Computed values

TaRuCoZn (F-43m); HSE (remark: doubtful); calculated energy gap: 0.2 eV
WAl<sub>2</sub> (Cmcm, #63); MACE-MPA-0 (machine-learned potential); lowest Γ-point phonon frequency excluding acoustic modes (imaginary reported as negative): 105.1 cm-1
InGa<sub>2</sub>Sn (Fm-3m, #225); HSE; lowest Γ-point phonon frequency excluding acoustic modes (imaginary reported as negative): 75.47 cm-1
ordered In<sub>0.5</sub>Ga<sub>0.5</sub>S (I4/mcm, #140); HISS (remark: doubtful); calculated energy gap: 0.3 eV
cadmium stannate (Cd<sub>2</sub>SnO<sub>4</sub>) (Pbam, #55), (100) plane strained biaxially by +2.4%, remaining dimensions unchanged; AK13; calculated E<sub>g</sub> (direct): 1.565 eV
Nb<sub>3</sub>Ta<sub>4</sub>Mo (P4/mmm, #123); WC; density of states within about 0.2 eV of the Fermi energy: 1.252 states/eV per atom
Sc2AsS (R-3m); MACE-MPA-0 (machine-learned potential) (remark: without LO-TO splitting); highest-frequency Γ mode without LO–TO splitting: 255 cm-1
wolframite-type scandium niobate (P2/c, #13), [001] axis strained uniaxially by -1%; GGA-PBEsol; total (electronic + ionic) dielectric constant: 26
Ba<sub>6</sub>InGaO<sub>10</sub> (I-42m, #121); SCAN+rVV10; density of states within about 0.4 eV of the Fermi energy: 1.062 states/eV per atom
In<sub>3</sub>Au<sub>3</sub>AlAs<sub>7</sub> (R3m, #160); GGA-PBEsol; ΔH<sub>f</sub>: 0.0 eV atom⁻¹
PbCdBr<sub>2</sub>I<sub>2</sub> (C2/m, #12), +1.12% shear deformation between [010] and [001]; HSE06+D3; lowest Γ-point phonon frequency excluding acoustic modes (imaginary reported as negative): 33.36 cm-1
Hf<sub>2</sub>TaN<sub>3</sub> (Immm, #71); GGA-PBEsol (remark: without LO-TO splitting); highest-frequency Γ mode without LO–TO splitting: 566 cm-1
strontium metatantalate (SrTa<sub>2</sub>O<sub>6</sub>) (P4/mmm, #123); GGA-PBEsol; lattice constant a: 3.934 Å; cell length c: 7.958 Å; mass per unit volume: 7.354 g/cm3; mean nearest-neighbour distance: 2.047 Å
K2CdSnS4 (I-4); r²SCAN; average ε<sub>∞</sub>: 4.188; polarization-averaged long-wavelength refractive index: 2.046; double refraction (n<sub>e</sub> − n<sub>o</sub>): -0.091
ordered Hf<sub>0.5</sub>Zr<sub>0.5</sub>Mo (Fm-3m, #225), fixed HfTaMo<sub>2</sub> cell; MGGAC; average Fermi velocity: 4.586 10⁵ m/s
BaCd2AgSi (I4mm); r²SCAN; mass per unit volume: 6.672 g/cm3; mean nearest-neighbour distance: 2.841 Å; lattice constant a: 4.588 Å; cell length c: 11.78 Å; mean distance between the cadmium site and the 4 closest atoms: 2.828 Å
Na<sub>2</sub>AgAuTe<sub>2</sub> (P-6m2, #187); HSE; ΔH<sub>f</sub>: -0.6 eV atom⁻¹
delafossite LaCuO2 (R-3m), -1.2% biaxial strain in the (0001) plane; rev-vdW-DF2; volume per atom: 18 Å3/atom; vs experiment: unstrained LaCuO2 (R-3m): volume 18.10 Å³/atom (diffraction)
rocksalt yttrium nitride (Fm-3m, #225), +2.4% shear deformation between [001] and [110]; MACE-MPA-0 (machine-learned potential); lowest Γ-point phonon frequency excluding acoustic modes (imaginary reported as negative): 195.1 cm-1
NaLiCdO<sub>2</sub> (C2/m, #12), +2.25% equibiaxial strain in (001); HSE; lattice constant a: 11.83 Å; unit-cell edge length b: 3.470 Å; cell length c: 6.638 Å; mass per unit volume: 4.314 g/cm3; mean nearest-neighbour distance: 2.060 Å; shortest Cd–neighbor distance in the first coordination shell: 2.128 Å
ZnRhF<sub>6</sub> (R-3, #148), +1.6% equibiaxial strain in (0001); r²SCAN; lowest Γ-point phonon frequency excluding acoustic modes (imaginary reported as negative): 131.2 cm-1
ScGaAl<sub>2</sub>N<sub>4</sub> (Cmmm, #65); r2SCANh; calculated energy gap: 3.4 eV
ZnPb<sub>3</sub>S<sub>3</sub>Se (R3m, #160); HSE; calculated energy gap: 0.6 eV
ordered AlSb<sub>0.2</sub>As<sub>0.8</sub> (Immm, #71); r²SCAN (remark: without LO-TO splitting); highest-frequency Γ mode without LO–TO splitting: 318 cm-1